Simulation summary

Crystal, Symmetry, Case, experiment, Functional, Remark, Computed energy band gap [eV]
SnVO4, P-1, -, -, r2SCAN+U, -, 0.97
Ag3La12CaGe4S28, "P3, #143", -, -, r2SCANh, -, 0.66
SnBe2SiAs4, "I-4, #82", -, -, HSE06 hybrid DFT, -, 1.30
Cd4Te2SeS, "I-42m, #121", -, -, DD-r2SCANH with spin-orbit coupling, -, 1.47
LaKS2, "R-3m, #166", -, "LaKS2 (R-3m): band gap = 3.82 eV (doped, band edge in photoluminescence excitation)", HSE06 hybrid DFT, -, 3.53
Ga2Cu2Se3S, "C2, #5", -, "CuGaS0.5Se1.5 (alloy, I-42d): optical gap = 1.67 eV (absorption)", an optimally tuned hybrid with spin-orbit coupling, -, 1.67
Zn15MgGe16As8P24, "P1, #1", -, -, r2SCANh, -, 1.87
Mn31AgN32, "I4/mmm, #139", -, -, r2SCAN meta-GGA, -, 0.00
Zn7MgTe8O32, "C2, #5", -, -, r2SCANh, -, 2.71
Na16Rb8Sb8Se31S, "Cm, #8", -, -, HSEsol, -, 2.57
Au8ZnAg7F32, "I422, #97", -, -, PBE0, -, 0.00
ordered InAs0.25P0.75, "P-43m, #215", -, -, HSE06 hybrid DFT, -, 1.08
Ta8SnZn15N24, "P1, #1", -, -, HSE06 hybrid DFT, -, 1.61
ZrRhSb, F-43m, -, -, DD-RSH-CAM with spin-orbit coupling, -, 1.34
Ag3SbSe4, "I-42m, #121", -, -, HSE06+D3, -, 0.64
YPr15I16O80, "C2, #5", -, -, HSE06 hybrid DFT, 4f levels left out, 3.15
Zr5Mg2O12, "P-1, #2", -, -, r2SCAN meta-GGA, -, 4.57
AgZr4N2, "Cmcm, #63", -, -, HSE06 hybrid DFT, -, 0.00
CaB2C2, "I4/mcm, #140", -, -, HSE06+D3, -, 0.95
Al7GaAg8O16, "P1, #1", -, -, r2SCANh, -, 2.06
Ba8Zn7Pt(CO3)8F16, P-6, no spin, -, r2SCAN meta-GGA, -, 1.53
Ga3SiCN3, "Pmn21, #31", -, -, r2SCAN+rVV10, -, 2.70
In3Cu4Na2, "C2/m, #12", -, -, r2SCAN meta-GGA, -, 0.00
CuCd2AlTe4, I-42m, -, -, HSE06 hybrid DFT, -, 1.84
ZrSc, "P-6m2, #187", -, -, r2SCAN meta-GGA, -, 0.00
Zn2MgSe3, "Cc, #9", -, -, r2SCAN meta-GGA, -, 2.30
CuPbAsO4, "P-1, #2", -, -, HSE06 hybrid DFT, -, 3.29
Sc3MoN4, C2/m, -, -, HSE06 hybrid DFT, -, 0.57
Sc6TeO12, R-3, -, -, HSE06 hybrid DFT, -, 5.40
La2O4, "C2/m, #12", -, -, HSE06 hybrid DFT, -, 5.28
MoTa5, "P4/mmm, #123", -, -, r2SCAN+rVV10, -, 0.00
GaMgAgTe3, "Cm, #8", -, -, DD-r2SCANH with spin-orbit coupling, -, 1.18